MoCr2Ga in P42/mmc by r2SCAN meta-GGA -> quadrupole coupling size (Cr) 10.6 MHz, highest NQR line (Cr) 5.93 MHz, field gradient Vzz (Ga) -3.64 ×10²¹ V/m², field gradient's asymmetry (Ga) 0.12, quadrupole coupling size (Ga) 15.1 MHz, highest NQR line (Ga) 7.54 MHz
SrNiIrSi2 in I-4m2 by r2SCAN meta-GGA -> quadrupole coupling size (Ni) 10.4 MHz, highest NQR line (Ni) 5.19 MHz, field gradient Vzz (Si) -2.57 ×10²¹ V/m², field gradient's asymmetry (Si) 0.84
Er2MgGe2 in P4/mbm by r2SCAN meta-GGA -> quadrupole coupling size (Ge) 46.4 MHz, highest NQR line (Ge) 7.34 MHz
celestine (strontium sulfate) in Pnma by r2SCAN meta-GGA -> quadrupole coupling size (S) 1.00 MHz, highest NQR line (S) 0.563 MHz; vs experiment: quadrupole coupling 1.31 MHz (for S, for ³³S, by solid-state NMR)
Sc2ZrAgO in P4/mmm by r2SCAN meta-GGA -> quadrupole coupling size (Zr) 7.72 MHz, highest NQR line (Zr) 2.32 MHz, field gradient Vzz (Ag) 3.50 ×10²¹ V/m², field gradient's asymmetry (Ag) 0.00, field gradient Vzz (O) 0.18 ×10²¹ V/m², field gradient's asymmetry (O) 0.00
C18H24Cl2N4O2 in P-1 by r²SCAN+rVV10 -> quadrupole coupling size (Cl) 1.72 MHz, highest NQR line (Cl) 0.896 MHz
lithium osmate in R-3c by r2SCAN meta-GGA -> quadrupole coupling size (O) 5.29 MHz, highest NQR line (O) 1.57 MHz
SrCa(CO3)2 in Pmc2_1 by r2SCAN meta-GGA -> quadrupole coupling size (Ca) 1.17 MHz, highest NQR line (Ca) 0.249 MHz
BiBS3O12 in C2/c by r2SCAN meta-GGA -> quadrupole coupling size (B) 0.403 MHz, highest NQR line (B) 0.207 MHz
bismuth scandate in R3m by r2SCAN meta-GGA -> quadrupole coupling size (Sc) 12.3 MHz, highest NQR line (Sc) 2.64 MHz, field gradient Vzz (O) 5.81 ×10²¹ V/m², field gradient's asymmetry (O) 0.10, quadrupole coupling size (O) 3.59 MHz, highest NQR line (O) 1.08 MHz
CaVF5 in P2_1/c by r²SCAN+U -> quadrupole coupling size (V) 9.48 MHz, highest NQR line (V) 2.03 MHz
CsMnInBr4 in P2_1/m by r²SCAN+U+rVV10 -> quadrupole coupling size (Mn) 13.6 MHz, highest NQR line (Mn) 3.75 MHz, field gradient Vzz (In) -3.75 ×10²¹ V/m², field gradient's asymmetry (In) 0.92, quadrupole coupling size (In) 70.0 MHz, highest NQR line (In) 10.8 MHz
C14H13NO in Pc by r²SCAN+rVV10 -> quadrupole coupling size (N) 3.74 MHz, highest NQR line (N) 3.07 MHz
C20H18I2N2O6Pd in P-1 by r²SCAN+rVV10 -> quadrupole coupling size (I) 1181 MHz, highest NQR line (I) 353 MHz
CaZn4Si3 in P4/mmm by r2SCAN meta-GGA -> quadrupole coupling size (Zn) 3.87 MHz, highest NQR line (Zn) 1.05 MHz
Sr2AmNbO6 in P2_1/c by r2SCAN meta-GGA -> quadrupole coupling size (Nb) 13.4 MHz, highest NQR line (Nb) 2.09 MHz
KCuCrSe2S in P2_1/m by r2SCAN meta-GGA -> quadrupole coupling size (Cu) 19.1 MHz, highest NQR line (Cu) 10.6 MHz, field gradient Vzz (Cr) 1.55 ×10²¹ V/m², field gradient's asymmetry (Cr) 0.40, quadrupole coupling size (Cr) 5.61 MHz, highest NQR line (Cr) 2.88 MHz
SrAl2Te4 in I4/m by r²SCAN+rVV10 -> quadrupole coupling size (Al) 0.650 MHz, highest NQR line (Al) 0.195 MHz, field gradient Vzz (Te) -22.8 ×10²¹ V/m², field gradient's asymmetry (Te) 0.29
C10H10K2O8S2 in P21/c by r²SCAN+rVV10 -> quadrupole coupling size (S) 2.18 MHz, highest NQR line (S) 1.10 MHz
titanium monosulfide in P-6m2 by r2SCAN meta-GGA -> quadrupole coupling size (S) 1.12 MHz, highest NQR line (S) 0.559 MHz
NaZnInF4 in P21/m by r2SCAN meta-GGA -> quadrupole coupling size (Zn) 16.2 MHz, highest NQR line (Zn) 4.49 MHz, field gradient Vzz (In) -31.0 ×10²¹ V/m², field gradient's asymmetry (In) 0.21, quadrupole coupling size (In) 579 MHz, highest NQR line (In) 96.1 MHz
Gd2Co2Br in P-6m2 by r2SCAN meta-GGA -> quadrupole coupling size (Br) 40.7 MHz, highest NQR line (Br) 20.4 MHz
Na3Sr2TaO6 in C2/m by r2SCAN meta-GGA -> quadrupole coupling size (Ta) 272 MHz, highest NQR line (Ta) 57.9 MHz
Mg2Hg2RuO6 in C2/m by r2SCAN meta-GGA -> quadrupole coupling size (Ru) 40.2 MHz, highest NQR line (Ru) 11.8 MHz
CaZnPF in P4/nmm by r2SCAN meta-GGA -> quadrupole coupling size (Zn) 2.56 MHz, highest NQR line (Zn) 0.769 MHz, field gradient Vzz (P) -0.13 ×10²¹ V/m², field gradient's asymmetry (P) 0.00, field gradient Vzz (F) 0.57 ×10²¹ V/m², field gradient's asymmetry (F) 0.00
Sc3CuAl3Sn2 in P-62m by r2SCAN meta-GGA -> quadrupole coupling size (Cu) 9.50 MHz, highest NQR line (Cu) 4.75 MHz, field gradient Vzz (Al) 1.15 ×10²¹ V/m², field gradient's asymmetry (Al) 0.78, quadrupole coupling size (Al) 4.08 MHz, highest NQR line (Al) 1.12 MHz
LiNi2P3O10 in P2_1/m by r²SCAN+U -> quadrupole coupling size (Ni) 4.29 MHz, highest NQR line (Ni) 2.44 MHz
C9H21CuIN3 in P-1 by r²SCAN+rVV10 -> quadrupole coupling size (I) 615 MHz, highest NQR line (I) 184 MHz
ZnMn2O4 in I41/a by r²SCAN+U -> quadrupole coupling size (Mn) 21.7 MHz, highest NQR line (Mn) 5.96 MHz, field gradient Vzz (O) -4.23 ×10²¹ V/m², field gradient's asymmetry (O) 0.49, quadrupole coupling size (O) 2.62 MHz, highest NQR line (O) 0.752 MHz
NaCaUBr6 in P-31c by r²SCAN+U -> quadrupole coupling size (Ca) 0.240 MHz, highest NQR line (Ca) 0.051 MHz, field gradient Vzz (Br) -9.74 ×10²¹ V/m², field gradient's asymmetry (Br) 0.38, quadrupole coupling size (Br) 72.7 MHz, highest NQR line (Br) 37.2 MHz
TiV2Mo in P4/mmm by r2SCAN meta-GGA -> quadrupole coupling size (V) 0.256 MHz, highest NQR line (V) 0.051 MHz, field gradient Vzz (Mo) 1.07 ×10²¹ V/m², field gradient's asymmetry (Mo) 0.55, quadrupole coupling size (Mo) 0.571 MHz, highest NQR line (Mo) 0.163 MHz
Mg4Pd2Cu in R-3m by r2SCAN meta-GGA -> quadrupole coupling size (Cu) 3.67 MHz, highest NQR line (Cu) 1.84 MHz